ZnInSbSe in R3m, #160 | PBEsol | volume per atom: 28.8 Å^3/atom
Ti3NbC2N2 in R-3m, #166 | PBEsol | volume per atom: 9.9 Å^3/atom
Heusler ZrCo2Sn in Fm-3m | PBEsol | volume per atom: 14.9 Å^3/atom; vs observed: volume = 15.13 Å³/atom (diffraction)
H2CdF4 in C2/m, #12, 2.5 GPa | PET-OMAD-S (machine-learned potential) | volume per atom: 10.1 Å^3/atom